Task: estimate the SevenNet-0 (machine-learned potential) result for LuPb2AsSe6 in P4/mmm.
Answer: volume 28.3 Å³ per atom

Task: estimate the PBE result for cubic LiIn in Fd-3m, cubic (remark: without LO-TO splitting).
Answer: top zone-centre optical mode 261 cm^-1

Experimentally, MnAs (P63/mmc) has an ordered moment of 3.3 μB (for Mn, 4 K, neutron diffraction).
Q: What does PBEsol give for MnAs in P63/mmc (started as wurtzite) (remark: not the ground state)?
A: The mean density of states in a window of roughly ±0.2 eV centred on E_F is 0.963 states/eV per atom, the mean Fermi velocity ⟨v_F⟩ is 3.373 10⁵ m/s, the spin polarization near the Fermi level is -28.67 %, the maximum site-projected spin moment is 3.047 Bohr magnetons and the relative energy vs. the Pnma polymorph is 439.5 meV per atom.

Q: What does r²SCAN give for cubic RbLiSe in F-43m, cubic (remark: without LO-TO splitting)?
A: The top zone-centre optical mode is 149 cm^-1.

Q: What does PBEsol give for monoclinic BST50 (BaSrTi₂O₆) in Pm, monoclinic (biaxial ε_∥ = +0.8%, (100) plane)?
A: The d_max from Ti to its first coordination shell is 2.196 Å and the out-of-plane strain normal to (100) is -0.933 %.

Task: estimate the MACE-MPA-0 (machine-learned potential) result for orthorhombic MoAg in Cmmm, orthorhombic ([100] axis strained by +2.4%, remaining dimensions unchanged).
Answer: lowest q = 0 optical phonon frequency ν_opt (minus sign if imaginary) 81.35 cm^-1

Q: What does PBE give for tetragonal NaBa₂LaTi₄O₁₂ in P-42m, tetragonal (keeping the NaPb₂LaTi₄O₁₂ lattice) (remark: doubtful)?
A: The hole conductivity effective mass (directional harmonic mean) is 2.152 m_0.

Task: estimate the PBEsol result for rhombohedral Ag₂TaNbO₆ in R3, rhombohedral.
Answer: lattice constant a 5.479 Å, unit cell dimension c 13.82 Å, theoretical density 8.118 g cm⁻³, mean nearest-neighbor separation 2.023 Å, smallest first-neighbour distance of niobium 1.936 Å and d_max from Nb to its first coordination shell 2.054 Å